First-principles data

When TaWCN (Pmm2) (ε$_{biaxial}$ = -2%, strain plane (001) in the ordered-cell basis) is calculated with DFT (PBEsol), the a is 2.791 angstrom, the unit-cell edge length b is 2.862 angstrom and the c is 5.106 angstrom.
When an oxygen-for-nitrogen substitution (next to 2 Mo and 4 Ta) in TaMoN$_{2}$ (Pmm2) (x_O = 6.25%) is calculated with DFT (PBE), the density of states N(E) averaged over approximately E$_{F}$ ± 0.4 eV is 0.427 states/eV per atom.
When the (010) surface of CuTe2Br (P21/c) (4.8 Å film) is calculated with DFT (PBE), the surface energy is 0.20 J/m^2.
When the (10$\bar{1}$0) face of Zn$_{3}$SSe$_{2}$ (P6$_{3}$mc) (film thickness 10.3 Å) is calculated with RPBE, the computed bandgap is 1.88 eV.
We ran DFT (PBE) on a neutral indium interstitial in α′-Ag$_{3}$In (32-atom supercell, In-rich conditions) and found that its energy of formation is 1.90 eV.
We ran DFT (PBE) on a neutral Zr interstitial in ZrSnTe (P4/nmm) (24-atom cell) and found that its density of states N(E) averaged over approximately E$_{F}$ ± 0.4 eV is 0.520 states/eV per atom.
Measurements on Ag2CO3 (P21/m) find a volume of 12.57 Å³/atom (diffraction). We ran PET-OMat-S+D3(BJ) (machine-learned potential) on Ag2CO3 (P21/m) and found that its cell volume per atom is 12.6 Å3/atom.
We ran HSE06@PBE on a neutral O vacancy (site 1 of 2) in Mg2ZnO3 (C2/m) (36-atom cell) and found that its computed widest DOS gap near the Fermi level E$_{F}$ is 3.260 eV and its computed E$_{gap}$ (HOMO-LUMO) is 3.260 eV.
We ran DFT (PBEsol) on Hf$_{2}$Ti$_{3}$CN$_{4}$ (R3m) and found that its density of states N(E) averaged over approximately E$_{F}$ ± 0.4 eV is 0.341 states/eV per atom.
We ran r2SCAN meta-GGA on TaC (F-43m) and found that its density of states N(E) averaged over approximately E$_{F}$ ± 0.2 eV is 0.320 states/eV per atom and its mean carrier speed at the Fermi energy is 7.589 10⁵ m/s.
When the (110) face of V$_{2}$MnFe (P4/mmm) (film thickness 8.0 Å) is calculated with DFT (PBE) (remark: doubtful: it includes the strain energy of another functional's geometry), the surface energy is 2.67 J/m^2.
We ran PET-OMat-S (machine-learned potential) on Mn$_{2}$ZrSnO$_{6}$ (R3) (remark: not the ground state) and found that its cell volume per atom is 12.4 Å3/atom.